Within r²SCAN, S3TeZn4 (R3m, rhombohedral) (remark: without LO-TO splitting) is found to have a highest zone-center phonon of 335 cm⁻¹.
Ga4Mn (Pnnm, orthorhombic) was studied in r²SCAN (remark: not the ground state; doubtful: it relaxed to a cell whose proportions differ from the given one's by over 8%; without LO-TO splitting), where its highest zone-center phonon equals 257 cm⁻¹.
Within PET-OMat-S (machine-learned potential), B2 MnPd (Pm-3m, cubic) (remark: not the ground state; without LO-TO splitting) is found to have a highest zone-center phonon of 194 cm⁻¹.
Within PBEsol, Cd4HgSe6Zn (P3m1, trigonal) (remark: without LO-TO splitting) is found to have a highest zone-center phonon of 219 cm⁻¹.
Within r2SCAN+D3(BJ), Pt2Se6Zr (P-3m1, trigonal) (at 8 gigapascals) (remark: without LO-TO splitting) is found to have a highest zone-center phonon of 284 cm⁻¹.
Within PBEsol, BaLi2Sb2Sr (P-3m1, trigonal) (remark: without LO-TO splitting) is found to have a highest zone-center phonon of 351 cm⁻¹.
wurtzite ZnO (P63mc) was studied in PET-OMAD-S+D3(BJ) (machine-learned potential) (remark: without LO-TO splitting), where its highest zone-center phonon equals 539 cm⁻¹. As measured, it has a highest zone-centre phonon of 552 cm⁻¹ (the silent B1 mode, at 10 K, by inelastic neutron scattering, on a single crystal).
Within PBEsol, AgMgSi2Sr (I-4m2, tetragonal) (remark: without LO-TO splitting) is found to have a highest zone-center phonon of 413 cm⁻¹.
Ca4SSe7Si2 (Pm, monoclinic) was studied in r²SCAN (remark: without LO-TO splitting), where its highest zone-center phonon equals 484 cm⁻¹.
BaGeMn (P4/nmm, tetragonal) was studied in SevenNet-l3i5 (machine-learned potential) (remark: doubtful: it relaxed to a cell whose proportions differ from the given one's by over 8%; without LO-TO splitting), where its highest zone-center phonon equals 237 cm⁻¹.
Within PBEsol, Pb3ZnTe4 (C2/m) (remark: without LO-TO splitting) is found to have a highest zone-center phonon of 117 cm⁻¹.
SZn (R3m, rhombohedral) (with the lattice vectors of ZnSe) was studied in PBEsol (remark: without LO-TO splitting), where its highest zone-center phonon equals 282 cm⁻¹. Experiment gives unstrained SZn (F-43m) a highest zone-centre phonon of 277 cm⁻¹ (Raman scattering at room temperature).
Cs2AgBiCl6 double perovskite (Fm-3m) (-0.8% biaxial strain in the (001) plane) was studied in r2SCAN+D3(BJ)-ATM (remark: without LO-TO splitting), where its highest zone-center phonon equals 287 cm⁻¹. Experimentally, unstrained Cs2AgBiCl6 (Fm-3m) has a highest zone-centre phonon of 280 cm⁻¹ (single crystal, Raman spectroscopy at 532 nm).
AgAlS2 (P3m1, trigonal) was studied in PBEsol (remark: without LO-TO splitting), where its highest zone-center phonon equals 445 cm⁻¹.
Within r²SCAN, F6KLaPb (P3, trigonal) (remark: without LO-TO splitting) is found to have a highest zone-center phonon of 398 cm⁻¹.
Within EAM (force field), Ag2Cu3Ta (P4mm, tetragonal) (remark: doubtful: it relaxed to a cell whose proportions differ from the given one's by over 8%; without LO-TO splitting) is found to have a highest zone-center phonon of 220 cm⁻¹.